gamma-GeTe (Pnma)
functional: rev-vdW-DF2
density: 6.150 g/cm³
mean nearest-neighbor separation: 2.905 Å
unit-cell parameter a: 12.00 Å
b: 4.227 Å
length of lattice vector c: 4.265 Å
Te-site bond length averaged over the 3 nearest neighbours: 2.918 Å
measured: GeTe (R3m): density = 6.19 g/cm³ (298 K)

Ca2ZnP2 (I4/mmm)
functional: PBEsol
remark: doubtful: the gap is so narrow that the bands may be inverted
me*: 0.46 m0

Al2PSb (R3m), +3.6% shear strain between [1-100] and [11-20]
functional: PBEsol
remark: doubtful: the gap is so narrow that the bands may be inverted
me*: 0.34 m0

ordered Ta₀.₅Nb₀.₅As₀.₃₇₅P₀.₆₂₅ (No. 6), +1.6% uniaxial strain along [100]
functional: PET-MAD-S 1.6 (machine-learned potential)
total energy per atom referenced to zero strain: 2.953 meV atom⁻¹
uniaxial stress σ (positive in tension): 3.616 GPa

ordered K₂LiAs₀.₅P₀.₅ (No. 38), -3% biaxial strain in the (001) plane
functional: PBE
longest Li bond length in the first coordination shell: 2.487 Å
out-of-plane strain normal to (001): 2.057 %

Au₂PbSnS₅ (No. 156)
functional: LDA
V/N: 20.0 Å3/atom

ZrVC2 (R-3m)
functional: PBE
density: 6.306 g/cm³
mean nearest-neighbor separation: 2.184 Å
unit-cell parameter a: 3.144 Å
length of lattice vector c: 15.34 Å
V-site bond length averaged over the 6 nearest neighbours: 2.145 Å

half-Heusler TiPtGe (No. 216), +1.6% biaxial strain in the (001) plane
functional: HSE06
computed band gap: 1.50 eV

Ta3Co5B2 (P4/mbm)
functional: PBE
unit-cell parameter a: 8.403 Å
length of lattice vector c: 3.246 Å

SnPbSSe, 2D sheet
functional: SCAN
remark: doubtful
electron affinity: 2.70 eV

Ga₃Al₃N₅As (No. 8), -1% biaxial strain in the (001) plane
functional: PBE
unit-cell parameter a: 12.20 Å
b: 3.265 Å
length of lattice vector c: 7.935 Å
density: 4.746 g/cm³
mean nearest-neighbor separation: 1.979 Å
min. Ga–1NN distance: 1.958 Å

MnP-type nickel monogermanide, -1% biaxial strain in the (010) plane
functional: PBE
mean density of states in a window of roughly ±0.2 eV centred on EF: 0.312 states/eV per atom
total energy per atom referenced to zero strain: 1.622 meV atom⁻¹
⟨σ∥⟩ (tension positive): -1.494 GPa

Ti₃CoPd₂Ge₃ (No. 38), -0.5% uniaxial strain along [100]
functional: PBE
mean density of states in a window of roughly ±0.2 eV centred on EF: 0.768 states/eV per atom
total energy per atom referenced to zero strain: 0.053 meV atom⁻¹
uniaxial stress σ (positive in tension): -0.524 GPa

TiWCo₄ (No. 216)
functional: PET-OMat-S (machine-learned potential)
formation energy per atom: -0.13 eV atom⁻¹

stishovite (SiO2) (P42/mnm), at 12 GPa
functional: PBE
volume change: -4.016 %

wurtzite gallium monophosphide (No. 186)
functional: PBE
remark: without LO-TO splitting
maximum zone-center phonon frequency (no LO-TO splitting): 356 1/cm
measured: GaP (zincblende, F-43m): highest zone-centre phonon = 365 cm⁻¹ (quoted experimental phonon frequency)

Fe2PtNi (R3m)
functional: MACE-MPA-0 (machine-learned potential)
GH: 48.79 GPa
Hill-averaged Young's modulus: 133.7 GPa
elastic stiffness constant C11: 283.1 GPa
elastic stiffness constant C12: 133.6 GPa
elastic stiffness constant C13: 108.7 GPa
elastic stiffness constant C33: 275.2 GPa

BaSnHfZrO₆ (No. 82)
functional: mBJ
remark: doubtful
hole eff. mass (directional harmonic avg.): 1.178 m0

pyrite-type platinum diantimonide
functional: MACE-MPA-0 (machine-learned potential)
remark: without LO-TO splitting
maximum zone-center phonon frequency (no LO-TO splitting): 177 1/cm
measured: highest zone-centre phonon = 202 cm⁻¹ (single crystal, 295 K, far-infrared reflectivity)

ordered Ca₃Sn₀.₅Si₀.₅N (No. 225)
functional: PBEsol
mean density of states in a window of roughly ±0.2 eV centred on EF: 0.787 states/eV per atom
GH: 39.62 GPa
Hill-averaged Young's modulus: 97.40 GPa
elastic stiffness constant C11: 103.1 GPa
elastic stiffness constant C12: 38.36 GPa
elastic stiffness constant C44: 45.33 GPa

Co₂WCrO₈ (No. 3)
functional: SevenNet-l3i5 (machine-learned potential)
V/N: 9.8 Å3/atom

NbMoS₂Se₂ (No. 160)
functional: r²SCAN+rVV10
remark: doubtful: it includes the strain energy of another functional's geometry
formation energy per atom: -0.99 eV atom⁻¹

TiMoN (No. 119), -0.8% biaxial strain in the (001) plane
functional: r2SCAN
mean density of states in a window of roughly ±0.2 eV centred on EF: 0.442 states/eV per atom
total energy per atom referenced to zero strain: 2.104 meV atom⁻¹
⟨σ∥⟩ (tension positive): -3.771 GPa

Rb₂Ni₃SnF₁₂ (No. 166)
functional: r2SCAN
net magnetic moment μ: 0.11 μB per atom